DFT results

- InBSeF4 (F-43m): PBE calculated bandgap energy 0.00 eV
- CsCl-type lithium bromide: PBEsol atomic volume 20.8 A^3/atom [measured: LiBr (Fm-3m): volume 20.81 Å³/atom (diffraction)]
- rutile titanium dioxide, under an applied pressure of 4.5 GPa: rigid-ion Morse (force field) atomic volume 10.3 A^3/atom [measured: TiO2 (P42/mnm) at ambient pressure: volume 10.41 Å³/atom (diffraction)]
- fcc platinum: optB86b-vdW atomic volume 15.4 A^3/atom [measured: volume 15.08 Å³/atom (diffraction)]
- Cd5HgS6 (P-3m1, No. 164): PBEsol calculated bandgap energy 0.00 eV
- Cd6SSe4Te (P3m1, No. 156): PBE formation enthalpy -0.59 eV per atom
- wurtzite ZnO (P63mc): PBEsol+U lowest ω_opt(Γ) (< 0 if imaginary) 97.45 cm^-1
- MoIrGe2 (P21), -2.4% biaxial strain in the (001) plane: PBEsol density of states within about 0.2 eV of the Fermi energy 0.611 states/eV per atom, ΔE vs. the undeformed cell 10.07 meV/atom, mean in-plane stress (negative in compression) -4.979 GPa
- HgO3Zn2 (R3, No. 146), +2.4% (0001) biaxial strain: vdW-DF-C09 ΔE vs. the undeformed cell 5.982 meV/atom, mean in-plane stress (negative in compression) 2.904 GPa
- InGa7Se8 (P3m1): PBE+D3(BJ) atomic volume 25.1 A^3/atom
- titanium disulfide, 2D sheet: PBE (remark: doubtful) work function 5.68 eV
- Br4Cu3F2 (I4/mmm, No. 139): PET-MAD-S 1.6 (machine-learned potential) formation enthalpy -0.85 eV per atom
- Mo3NaSe3 (P63/m, No. 176): SevenNet-0 (machine-learned potential) atomic volume 21.7 A^3/atom
- AlBGaP3 (C2221, No. 20): HSE06@PBE calculated bandgap energy 1.90 eV
- BiGaO3 (Pm-3m): r2SCAN Poisson's ratio (Voigt–Reuss–Hill average) 0.275, speed of sound (longitudinal, polycrystalline) 6.054 km s⁻¹, transverse elastic wave velocity in the polycrystal 3.375 km s⁻¹, θD^el 495.5 K
- Cu2ZnGeTe4 (I-42m), at 4 GPa: PBEsol atomic volume 25.1 A^3/atom
- Ag2Br6LiSc (Fm-3m, No. 225), under an applied pressure of 6 GPa: PBE atomic volume 24.3 A^3/atom
- Au2Ba (P6/mmm, No. 191): PBEsol formation enthalpy -0.66 eV per atom
- HfO8SnZn4 (P2/m, No. 10), in the unit cell of Cd4HfSnO8: r2SCAN average nearest-neighbour interatomic distance 2.025 Å, mean Zn-site bond distance (CN = 6) 2.445 Å
- NNbTa (Cm, No. 8), +0.8% uniaxial strain parallel to [100]: MACE-MPA-0 (machine-learned potential) atomic volume 13.7 A^3/atom
- LaMnFeGe2 (I-4m2), +1.5% uniaxial strain along [110]: MACE-MPA-0 (machine-learned potential) ΔE vs. the undeformed cell 1.251 meV/atom, applied uniaxial stress (σ > 0 for tension) 1.413 GPa
- InPS4 (I-4, No. 82): HSE06@PBE calculated bandgap energy 3.42 eV [measured: band gap 3.44 eV]
- grattarolaite (Fe3O7P), +1.2% (0001) biaxial strain: PBE (remark: not the ground state; doubtful) CBM effective mass 2.72 m_0
- GeO4Ti (P-4m2, No. 115): PBEsol calculated bandgap energy 1.99 eV
- YAu (Pm-3m), on the lattice of YCu: PBEsol average nearest-neighbour interatomic distance 2.959 Å, mean Au-site bond distance (CN = 8) 2.959 Å
- Li2O6TiW (R3, No. 146): PBEsol reciprocal of the direction-averaged inverse hole effective mass 1.881 m_0
- GeO4Si (Pc, No. 7), +0.5% uniaxial strain parallel to [010]: HSE06@PBE calculated bandgap energy 6.10 eV
- In3N7Sc4 (R3m, No. 160): PET-MAD-S 1.6 (machine-learned potential) total energy minus that of the R-3m configuration in which 29% of pairs are unlike -0.724 meV/atom
- O6SiTe2 (P21/c, No. 14): PBEsol atomic volume 13.6 A^3/atom
- MoWP2I2 (P-6m2), at 1 GPa: PBE+D3(BJ) (V − V0)/V0 -1.366 %
- Mn2SSe (P3m1, No. 156): PBEsol lattice constant a 4.030 Å, unit cell dimension c 13.06 Å, ρ 3.995 g cm⁻³, average nearest-neighbour interatomic distance 2.440 Å
- AlC2CuO6 (R-3, No. 148), +1.5% (0001) biaxial strain: GW (G0W0@PBE) calculated bandgap energy 3.38 eV